r2SCAN run on LaY3O8 (lanthanum yttrium oxide) (#8) finished: E_form = -3.14 eV per atom
PBEsol run on Cu2CdTiS2Se2 (#5) (remark: without LO-TO splitting) finished: highest Γ-point phonon frequency = 405 cm⁻¹
HSE06 run on IrAgCu2 intermetallic (#123) finished: near-Fermi-level density of states (DOS, window half-width ≈ 0.2 eV) = 0.594 states/eV per atom, avg. Fermi velocity vF = 5.088 10⁵ m/s, polycrystalline shear modulus in the Voigt-Reuss-Hill approximation = 46.94 GPa, isotropic Young's modulus in the Voigt–Reuss–Hill (VRH) scheme = 127.9 GPa, elastic constant C11 = 212.3 GPa, elastic constant C12 = 146.3 GPa
CHGNet 0.3.0 (machine-learned potential) run on SnSi7 (tin silicide) (#156), -1.6% axial strain in the [1-100] direction finished: mean atomic volume = 22.0 Å³/atom
PBEsol run on V4WCr intermetallic (#123) finished: near-Fermi-level density of states (DOS, window half-width ≈ 0.2 eV) = 1.216 states/eV per atom
OFR2 run on BeZnS2 (beryllium zinc sulfide) (#115) finished: mean atomic volume = 16.7 Å³/atom
r2SCAN run on Ni5GeAs (#123) finished: density = 8.777 g cm⁻³, mean nearest-neighbour (NN) spacing = 2.377 angstrom, lattice parameter along the a axis = 3.632 angstrom, c lattice constant = 6.326 angstrom, mean distance d_avg of the 12 nearest atoms from the Ge site = 2.514 angstrom
r2SCAN run on MgZnSe2 (magnesium zinc selenide) (#160) finished: lattice thermal conductivity (κxx + κyy + κzz)/3 at room temperature = 13.60 W/(m·K), phonon thermal conductivity κph in the plane normal to c at room temperature = 14.18 W/(m·K), c-axis component of the lattice thermal conductivity tensor at room temperature = 12.45 W/(m·K), mean κ_lat of the monoisotopic crystal at room temperature = 14.50 W/(m·K)
rMS-RPBEl run on LuLi5F8 (I-4m2) finished: mean atomic volume = 10.4 Å³/atom
PET-OMAD-S+D3(BJ) (machine-learned potential) run on Sc5AgS8 (scandium silver sulfide) (#216) (remark: without LO-TO splitting) finished: highest Γ-point phonon frequency = 397 cm⁻¹
r2SCAN run on Ca2Ru4Ge2AsP (#38) finished: E_form = -0.75 eV per atom
r2SCAN run on MgF2 (Pa-3), at 4 GPa finished: mean atomic volume = 9.6 Å³/atom; vs experiment: MgF2 (P42/mnm) at ambient pressure: volume = 10.87 Å³/atom (diffraction)